At the WC level, the TaMo3N4 (10-10) surface [P-3m1] (film thickness 9.9 Å) (remark: doubtful: it includes the strain energy of another functional's geometry) shows a surface energy σ of 2.43 J/m2.

At the PBE level, the GeSiO4 (100) surface [Cmmm] (film thickness 6.1 Å) shows a calculated bandgap of 3.11 eV.

At the PBE+D3(BJ) level, Li6CdCl8 [Fm-3m] shows a CBM effective mass of 0.49 m_e.

At the PBEsol level, beta-silicon nitride [P6_3/m] shows a mean atomic volume of 10.5 Å3/atom. Measurements on it find a volume of 10.40 Å³/atom (295 K, diffraction).

According to PBE, Ge substituting for As in InAlAsSb [R3m] (1 in 7) (remark: doubtful: it includes the strain energy of another functional's geometry) has an energy of substitution of 0.71 eV.

At the LDA level, the VMn (110) surface [Pm-3m] (film thickness 10.2 Å) (remark: doubtful) shows a surface energy σ of 3.68 J/m2.

According to MACE-MPA-0 (machine-learned potential), Cd3Al2SnO8 [Cm] has a bulk modulus B_0 of 141 GPa.

According to r2SCAN, a neutral Sn-site vacancy (V_Sn) in SnGeSi4 [P2_1] (cell size N_atoms = 24) has a mean outward displacement of first-shell atoms from the defect site of -0.070 Å and a largest atomic shift in the host crystal of 0.222 Å.